First-principles data

formula, space group, system, method, volume [Å³ per atom], measured
hcp Ir, P63/mmc, -, TM, 14, Ir (Fm-3m): volume 14.15 Å³/atom (diffraction)
Cs3AgBr2, No. 139, -, HSE06, 52, -
Sc2O3, No. 148, -, PBEsol, 12, "Sc2O3 (Ia-3): volume 11.89 Å³/atom (296 K, diffraction)"
ScLa2Y, P4/mmm, -, r2SCAN, 33, -
RbK2P, No. 225, -, AFQMC, 31, -
LaIrIn5, No. 123, -, LDA, 23, -
Ba2N2H, C2/c, -2% biaxial strain in the (001) plane, PBEsol, 19, -
Rb2NaAgTiS4, No. 21, -, r2SCAN, 29, -
V2CO, No. 160, -, PET-OMAD-S (machine-learned potential), 9, -
Sc2Zr2CoNiZn2, No. 107, at 8 GPa, MS-B86bl, 16, -
CsAlTe2, No. 15, -, PBEsol, 39, -
Co2NiAl, P4/mmm, at 3 GPa, MACE-MPA-0 (machine-learned potential), 11, -
SrLaInSn, No. 216, -, BEEF-vdW, 33, -
ordered Mg0.2Cd0.4Zn0.4Te, No. 44, -, PET-OMat-S (machine-learned potential), 33, -
YCu5Te, No. 123, -, WC, 17, -
GaAl6P2As5, R3m, -, GFN1-xTB (tight binding), 22, -
ZnCd2C3N6, No. 12, biaxially strained by +1% in the (010) plane, optPBE-vdW, 13, -
ordered Cd0.2Hg0.6Zn0.2Te, No. 160, -, r2SCAN, 34, -
Ag2PbO2, C2/c, -2.4% biaxial strain in the (010) plane, PET-OMat-S (machine-learned potential), 18, unstrained Ag2PbO2 (C2/c): volume 17.34 Å³/atom (diffraction)
TlInZnSiTe4, No. 23, uniaxially strained by +1.5% along [100], LDA, 27, -
Cu2CaGeTe4, No. 121, -, r2SCAN+D3(BJ)-ATM+SOC, 30, -
TaNb4N5, P-6m2, -, mBEEF, 11, -
HP3-SiS2, -, -, MS-PBEl, 24, volume 21.34 Å³/atom (diffraction)
In2Ga3BN6, No. 25, -, HSE06, 12, -